DFT results

BeH$_{6}$Rb$_{2}$Sr (P2$_{1}$/m) by r²SCAN => atomic volume 17.0 Å^3/atom
GeS$_{7}$Sb$_{2}$ (P1) by r²SCAN+rVV10 => atomic volume 25.7 Å^3/atom
Ge$_{2}$Se$_{5}$ (C222$_{1}$) by r²SCAN+rVV10 => atomic volume 27.6 Å^3/atom
Cr$_{2}$MoO$_{7}$ (Cm) by r²SCAN => atomic volume 11.8 Å^3/atom
In2AlAs3 (I-4m2) by r²SCAN+rVV10 => atomic volume 26.2 Å^3/atom
Heusler Co$_{2}$FeGa by PBEsol => atomic volume 11.2 Å^3/atom; vs experimental value: volume 11.80 Å³/atom (diffraction)
B$_{3}$H$_{12}$Sc (Fm-3c) by r²SCANh => atomic volume 8.8 Å^3/atom
FeO$_{6}$Si$_{2}$Sr (Pbcn) by r²SCAN+U => atomic volume 11.9 Å^3/atom